Crystal & Symmetry & Case & Method & Result & measured \\
\hline
FeAlRh2O6 & P-6m2 & - & PBE+U & net moment 0.0 μB/atom & - \\
KSb2O3I & No. 160 & - & r2SCAN+rVV10 & net moment 0.0 μB/atom & - \\
Na2CO3 & C2/m & - & HSE06 & volume 12 Å³/atom & volume = 11.56 Å³/atom (295 K, diffraction) \\
Tl2Cu6Zn2Te9 & No. 71 & - & r2SCAN & net moment 0.0 μB/atom & - \\
NaGeO2(OH) & No. 4 & - & r2SCAN+rVV10 & volume 11 Å³/atom & - \\
NiVO3 & No. 2 & double counting: following, kelvin: 600 & PBEsol+DMFT at 600 K, paramagnetic & paramagnet's largest lasting local moment along one axis by DMFT 1.8 μB; largest instantaneous local moment along one axis by DMFT 1.90 μB & - \\
CsKHgTe2 & No. 119 & - & r2SCAN & energy of formation -0.8 eV/atom & - \\
CaMnO3 & Pm-3m & - & r2SCAN+rVV10 & energy of formation -2.6 eV/atom & CaMnO3 (Pnma): formation enthalpy = -1238 kJ/mol (powder) \\